DFT results

formula  symmetry  system  theory  result  observed
Sn2MoO6  P4_2/mnm  -  harmonic phonons (r2SCAN, with PBEsol+U's Born charges)  softest optical mode frequency at the Γ point (r2SCAN, negative for an unstable mode) -82 cm⁻¹; highest zone-centre mode frequency from r²SCAN, neglecting LO–TO splitting 744 cm⁻¹; lowest cell-doubling phonon frequency (r2SCAN, negative if imaginary) -94 cm⁻¹; largest imaginary phonon frequency (r2SCAN, given as negative, 0 if none) -94 cm⁻¹; maximum phonon frequency (r2SCAN) 748 cm⁻¹  -
Zr2Pd2In  P4/mbm  -  r2SCAN  compression modulus 139 GPa  -
IrPt2Au  P4/mmm  -  r2SCAN  mass density 20.77 g/cm³; energy relative to competing phases 92 meV atom⁻¹; cohesive energy E_c 5.36 eV/atom; density of states at the Fermi level 1.03 per eV per atom  -
CeMg2Si2-type BaPd2As2  -  (001)-oriented surface  r2SCAN  E_vac − E_F 1.97 eV  -
MgZn4Te5  I-4  -  r2SCAN  direction-averaged CLTE at room temperature (full QHA with r2SCAN) 8.8 10⁻⁶/K; percentage of the positive CTE contribution offset by negative-Grüneisen modes at room temperature (r2SCAN) 17 %  -
Pt5ZnAl2  Cmmm  -  r2SCAN  mass density 15.61 g/cm³; energy relative to competing phases 3 meV atom⁻¹; density of states at the Fermi level 0.15 per eV per atom  -
silver bismuth tungstate  C2/m  gap: HSE06, wavelength: 589, thickness: 500  r2SCAN with spin-orbit coupling, by independent particles and with the shift to HSE06's gap, at 589 nm  n(589 nm) with SOC (for ħω < direct E_g) 2.38; Δn at 589 nm (with SOC, for hν < direct E_g) 0.135  -
BaRh2B2  I4/mmm  -  r2SCAN  minimum over directions of the phonon-limited resistivity ρ at room temperature (r2SCAN, with SOC correction if any) 20.13 micro-ohm cm  -
MgB4  Pnma  -  r2SCAN+rVV10  theoretical min. direct gap 0.84 eV  -
Zn4Si2O7(OH)2·H2O  Imm2  -  DD-r2SCANH with spin-orbit coupling  theoretical band gap 7.50 eV  -
Cs2Gd4Cu4S9  C2/m  -  r2SCAN  average volume per atom 23.1 Å³ per atom  -
Zn3Ta2O8  C2/c  -  HSE06  theoretical band gap 5.46 eV  band gap = 4.5 eV (powder, UV-Vis diffuse reflectance)